Simulation summary

DFT-HSE06 run on tetragonal BaScSe₂F (P4/mmm) finished: calculated bandgap = 1.81 eV
PET-OMat-S (machine-learned potential) run on rhombohedral Ca₂RhPt₃ (R-3m), +2.25% shear deformation between [1-100] and [0001] finished: minimum optical phonon frequency ω_min at the Γ point (imaginary modes negative) = 77.73 cm⁻¹
MACE-MPA-0 (machine-learned potential) run on monoclinic Zn₂La₂CuAgP₄ (Cm) finished: ΔEf = -0.77 eV per atom
DFT-PBEsol run on cubic Y₄Pd₃PtBi₄ (P-43m) (remark: without LO-TO splitting) finished: highest phonon wavenumber at q = 0 (without LO–TO splitting) = 176 cm⁻¹
r2SCAN+D3(BJ) run on trigonal CdCl₂ (P3m1) (remark: without LO-TO splitting) finished: highest phonon wavenumber at q = 0 (without LO–TO splitting) = 243 cm⁻¹
r2SCAN+rVV10 run on NiCo3 (Pmmm) finished: N(E) within ~0.2 eV of EF = 0.910 states/eV per atom, average electron speed at the Fermi level = 3.391 10⁵ m/s, electron spin polarization in an energy window around EF = -72.12 %, maximum atom-resolved spin moment = 1.978 μ_B
DFT-r2SCAN run on orthorhombic WRuRhPt (Pmmm) finished: N(E) within ~0.2 eV of EF = 0.758 states/eV per atom, average electron speed at the Fermi level = 3.852 10⁵ m/s
rVV10 run on rhombohedral CrSiTe₃ (R-3), uniaxially strained by +2.4% along [1-100], zero transverse strain finished: maximum atom-resolved spin moment = 3.142 μ_B, E(ε) − E(0) = 4.621 meV per atom, σ (uniaxial, tension positive) = 2.121 GPa [experiment: unstrained CrSiTe3 (rhombohedral van der Waals layered, R-3): ordered moment = 2.8 μB (single crystal, for Cr, 2 K, isothermal magnetization)]
DFT-r2SCAN run on cubic MgTe (F-43m) (remark: without LO-TO splitting) finished: highest phonon wavenumber at q = 0 (without LO–TO splitting) = 238 cm⁻¹ [experiment: MgTe (phase not stated): zone-centre TO phonon = 235 cm⁻¹ (300 K, Raman spectroscopy)]
DFT-PBEsol run on hexagonal RbScS₂ (P6₃/mmc) finished: calculated lowest direct band-gap energy E_dir = 2.497 eV
DFT-PBEsol run on Ta2WV2C5 (P3m1) finished: volume per atom = 10.2 Å³/atom
DFT-r2SCAN run on NaHClBr (Cm), -0.75% biaxial strain in the (100) plane finished: volume per atom = 25.7 Å³/atom
LDA (VWN) run on tetragonal Ti₃FeAl₄ (P4/mmm) finished: N(E) within ~0.2 eV of EF = 0.958 states/eV per atom
HISS run on tetragonal AgCuAsO₄ (I-4), +3% shear deformation between [100] and [001] finished: net magnetization = 0.14 μB/atom
MACE-MPA-0 (machine-learned potential) run on monoclinic Ca₂VO₃ (C2/m) finished: volume per atom = 12.7 Å³/atom
DFT-HSE06 run on trigonal Ni₂In₃ (P-3m1) finished: ΔEf = -0.26 eV per atom [experiment: formation enthalpy = -103.6 kJ/mol, or -0.2147 eV/atom (298.15 K, experimental value quoted from Schmid)]
optB88-vdW run on TaW2S4 (C2/m) finished: N(E) within ~0.2 eV of EF = 0.403 states/eV per atom
DFT-r2SCAN run on cubic Y₂PtAg (Fm-3m) finished: elastic tensor component C44 = 33.42 GPa, Hill-averaged Poisson ratio = 0.346, polycrystalline P-wave velocity = 3.964 km s⁻¹, polycrystalline transverse sound velocity = 1.924 km s⁻¹, θD from the mean sound velocity = 229.0 K
DFT-HSE06 run on orthorhombic NbV₂C (Cmcm) finished: N(E) within ~0.2 eV of EF = 0.281 states/eV per atom
CHGNet 0.3.0+D3(BJ) (machine-learned potential) run on ZrNBr (R-3m) (remark: without LO-TO splitting) finished: highest phonon wavenumber at q = 0 (without LO–TO splitting) = 411 cm⁻¹
DFT-r2SCAN run on monoclinic ordered NbAs₀.₅P₀.₅ (Pc), +3.6% shear deformation between [100] and [010] finished: minimum optical phonon frequency ω_min at the Γ point (imaginary modes negative) = 141.3 cm⁻¹
OFR2 run on cubic CuPt₃Al₈ (Pm-3m) finished: volume per atom = 16.7 Å³/atom
DFT-PBEsol run on trigonal In₃N₂As (P3m1) finished: N(E) within ~0.2 eV of EF = 0.162 states/eV per atom
PET-OMat-S (machine-learned potential) run on monoclinic In₂AlP₂Sb (Cm) finished: polycrystalline shear modulus in the Voigt-Reuss-Hill approximation = 28.63 GPa, VRH-averaged elastic modulus E = 73.13 GPa, Hill-averaged Poisson ratio = 0.277, empirically estimated Vickers hardness = 4.324 GPa, polycrystalline P-wave velocity = 4.553 km s⁻¹, polycrystalline transverse sound velocity = 2.528 km s⁻¹
PET-OMat-S (machine-learned potential) run on tetragonal ScRh₂PtB (P4/mmm) finished: ΔEf = -0.79 eV per atom
DFT-PBEsol run on tetragonal Pb₄CdS₃Se₂ (I4mm) finished: volume per atom = 25.7 Å³/atom
PET-OMat-S (machine-learned potential) run on tetragonal VCoGa₂ (P4/mmm) finished: B0 = 152 GPa
DFT (LDA) run on rhombohedral SrSb₂SnO₆ (R3) (remark: doubtful) finished: harmonic average of the effective mass of holes over crystal directions = 7.306 m₀
HSE06+D3 run on cubic Ar (Pm-3n) (remark: doubtful: two programs disagree under rVV10) finished: volume per atom = 45.3 Å³/atom
DFT-HSE06 run on triclinic CoSnCl₅F (P1) (remark: doubtful: it includes the strain energy of another functional's geometry) finished: ΔH_mix relative to CoSnF₆ (R-3) and CoSnCl₆ (R-3) = 35.68 meV per atom
HSE12s run on tetragonal LaRuCuB₂ (I-4m2) (remark: without LO-TO splitting) finished: highest phonon wavenumber at q = 0 (without LO–TO splitting) = 548 cm⁻¹
DFT-PBEsol run on rhombohedral Al₅N₂AsSb₂ (R3m) finished: minimum optical phonon frequency ω_min at the Γ point (imaginary modes negative) = -30.68 cm⁻¹